Formula & Symmetry & Theory & Remark & E_f [eV/atom] & experiment \\
\hline
ScInO₃ & P2/m, no. 10 & GGA-PBEsol & - & -2.30 & - \\
TiIr2B4 & Immm & PET-OMat-S (machine-learned potential) & - & -0.47 & - \\
Re3Si & Pm-3n & GGA-PBEsol & - & 0.22 & Re3Si (phase not stated): formation enthalpy -51.7 kJ/mol (298 K) \\
FeIn₂ & Fddd, no. 70 & optB88-vdW & not the ground state; doubtful: it includes the strain energy of another functional's geometry & 0.45 & - \\
MgIrRuNiC & Pmmm, no. 47 & r²SCAN+rVV10 & - & -0.05 & - \\
NdSb2O4Cl & P4/mmm & MACE-MPA-0 (machine-learned potential) & - & -2.11 & - \\
Cs₂ThCl₆ & Fm3̄m, no. 225 & PET-OMat-S+D3(BJ) (machine-learned potential) & - & -2.46 & Cs2ThCl6 (P-3m1): formation enthalpy -2.451 eV/atom (298 K, solution calorimetry in hydrochloric acid) \\
WPt6Ti5 & Cmmm & r²SCAN-L & doubtful: it includes the strain energy of another functional's geometry & -0.76 & - \\
RbYBiH & R3m, no. 160 & HSE & - & -0.53 & - \\
C₆F₆ & P2₁/c, no. 14 & r²SCAN+D3(BJ)-ATM & - & -0.96 & - \\
Ir₂RhTe₈ & P1̄, no. 2 & rSCAN & doubtful: it includes the strain energy of another functional's geometry & -0.32 & - \\
VPdAu₆ & C2/m, no. 12 & GGA-PBEsol & - & -0.03 & - \\
Al₃SiCP₂N & P1, no. 1 & r²SCAN & - & -0.52 & - \\
HgSnBi & I4mm, no. 107 & GGA-PBEsol & - & 0.03 & - \\
Ca₂Al₂Se₅ & P3̄m1, no. 164 & rev-vdW-DF2 & - & -1.35 & - \\
BaTiP₂ & R3̄m, no. 166 & RPA@r²SCAN & - & -1.02 & - \\